Computed values

We ran PET-OMat-S (machine-learned potential) on K4BeAsP in R3m (remark: without LO-TO splitting) and found that its top optical phonon is 814 cm⁻¹.
We ran r2SCAN+D3(BJ) on C22H2F10O2Se3 in P-1 and found that its hole mass (harmonic mean over directions) is 7.100 m_e.
We ran M05-2X on S in P2_1/c (-3.6% uniaxial strain along [001]) and found that its calculated smallest direct gap is 6.107 eV.
We ran MACE-MPA-0 (machine-learned potential) on CrCu2 in I4/mmm (remark: not the ground state) and found that its shear modulus (Hill average) is 33.79 GPa, its Young's modulus (Hill average) is 93.73 GPa, its elastic constant C11 is 225.8 GPa, its elastic constant C12 is 63.10 GPa, its elastic constant C13 is 113.7 GPa and its elastic constant C33 is 220.7 GPa.
We ran GW (G0W0@HSE06) on CO2 in Pbcn and found that its calculated smallest direct gap is 10.88 eV.
We ran mBEEF on TaPd3Si5 in Imm2 and found that its energy of formation is -0.14 eV per atom.
In the lab, Mn2B (I4/mcm) at ambient pressure shows a volume of 9.29 Å³/atom (diffraction). When Mn2B in I4/mcm (at 8 GPa) is calculated with DFT (PBEsol), the volume is 8.3 Å³ per atom.
When Zr2TaTe6 in C2/m (+3% shear strain between [100] and [010]) is calculated with rev-vdW-DF2, the density of states within about 0.2 eV of the Fermi level is 0.482 states/eV per atom, the energy relative to the unstrained cell is 2.271 meV/atom and the shear stress is 0.836 GPa.
When MoPt3Ni in C2/c is calculated with DFT (r2SCAN), the density of states within about 0.2 eV of the Fermi level is 0.915 states/eV per atom.
We ran rVV10 on La2Ni4Al3Si in P-4m2 and found that its calculated band gap is 0.00 eV.
When chalcopyrite-type ZnSnSb2 (+0.8% uniaxial strain along [110]) is calculated with DFT (r2SCAN), the mean transverse strain is -0.196 %.
When Pt6AgAu in P4/mmm (-3% biaxial strain in the (001) plane) is calculated with DFT (r2SCAN), the strain normal to the (001) plane is 4.312 %.
We ran PET-MAD-S 1.6 (machine-learned potential) on Sr2IrPtGa4 in Amm2 (+0.75% biaxial strain in the (001) plane) and found that its volume is 21.9 Å³ per atom.
We ran DFT (LDA) on ordered AuAl0.5Ga0.5O2 in R-3m and found that its volume is 11.2 Å³ per atom.
When TaCl3Br in C2/m is calculated with M06-SX, the mean electron mass is 2.10 electron masses.
We ran DFT (r2SCAN) on Mo3Co3Cu in R3m (at 4 GPa) (remark: doubtful) and found that its volume is 13.1 Å³ per atom.